[DFT-PBE] La2LuAlO6 (space group P4/mmm, no. 123): calculated E_g (direct) = 1.369 eV
[GW (G₀W₀@PBE)] Ga2AlBN4 (space group Pm, no. 6): calculated band gap = 3.9 eV
[DFT (LDA)] NbMoCN (space group P3m1), +1% uniaxial strain along [1-100]: DOS near E_F (about ±0.2 eV) = 0.301 states/eV per atom
[GFN1-xTB (tight binding)] ordered Hf0.25Ti0.75O2 (space group Cm, no. 8), -0.75% biaxial strain parallel to (001): strain energy per atom = 1.010 meV atom⁻¹, mean biaxial stress (tension positive) = -1.981 GPa
[DFT-PBE] LaScTa2S8 (space group Cm, no. 8) (remark: doubtful): hole effective mass m_h* harmonically averaged over directions = 2.401 m0
[DFT-PBE] NbGe2 (space group Cmcm, no. 63): density of states at the Fermi level = 0.535 states/eV per atom, energy relative to the Fddd phase = 128.0 meV atom⁻¹
[SevenNet-0+D3(BJ) (machine-learned potential)] TaNbO5 (space group Pm, no. 6): cell volume per atom = 14 A^3/atom
[PBE+D3] InGa3Al2N6 (space group Cm, no. 8): hole effective mass m_h* harmonically averaged over directions = 0.544 m0
[r²SCAN+rVV10] NbReS2Se2 (space group P3m1) (remark: doubtful: it includes the strain energy of another functional's geometry): E_f = -0.7 eV atom⁻¹
[DFT (LDA)] Co2ZrSi2 (space group I4/mmm, no. 139), -2.25% [110] uniaxial strain, lateral dimensions fixed: DOS near E_F (about ±0.2 eV) = 0.469 states/eV per atom, strain energy per atom = 8.339 meV atom⁻¹, uniaxial normal stress (compression negative) = -9.837 GPa
[HSE03] VCuBr2F (space group P2/m), at 10 GPa: calculated band gap = 1.9 eV
[PBEsol+SOC] LaGaGe (space group P-6m2): mean Fermi velocity ⟨v_F⟩ = 4.350 10⁵ m/s
[DFT-PBE] HfNb2N3 (space group P-3m1): DOS near E_F (about ±0.2 eV) = 0.421 states/eV per atom
[revTPSS] In2O2Te (space group I4/mmm, no. 139): DOS near E_F (about ±0.2 eV) = 0.195 states/eV per atom
[DFT-PBEsol] Zn2STe (space group R3m), +0.75% uniaxial strain along [0001]: strain energy per atom = 0.407 meV atom⁻¹, uniaxial normal stress (compression negative) = 0.735 GPa
[vdW-DF-C09] Re3MoO12 (space group P4/mmm, no. 123): cell volume per atom = 13 A^3/atom
[LAK] Zn3P2 (space group Pn-3m) (remark: doubtful: it includes the strain energy of another functional's geometry): E_f = -0.1 eV atom⁻¹; vs measured: Zn3P2 (P42/nmc): formation enthalpy -160 kJ/mol (298 K, thermochemical tables)
[DFT-PBEsol] RbGeBrI2 (space group Cm, no. 8), +3.6% strain applied along the [001] axis: distance from Rb to its farthest first-shell neighbor = 4.164 Å, mean lateral strain ε_lat = -0.251 %
[DFT-r2SCAN] chalcopyrite-type LiPN2, -1% biaxial strain parallel to (001): m_e* = 0.44 m0
[PBE+D3] ordered Sn0.5Si0.5O2 (space group Cmmm, no. 65), +1% biaxial strain parallel to (001): calculated band gap = 1.5 eV
[DFT (LDA)] O2-LiCoO2 (space group P6_3mc, no. 186), -2.25% biaxial (0001) strain at constant perpendicular cell length: calculated E_g (direct) = 0.888 eV
[DFT-r2SCAN] NbZrCN (space group P4/mmm, no. 123): bulk modulus B = 282 GPa
[DFT (LDA)] RuCo2 (space group Amm2): cell volume per atom = 11 A^3/atom
[GFN1-xTB (tight binding)] 24R-SiC (space group R3m), +0.5% biaxial strain in the (0001) plane: m_e* = 0.59 m0; vs measured: unstrained SiC (α, P63mc): electron mass 0.6 m_e (averaged effective mass)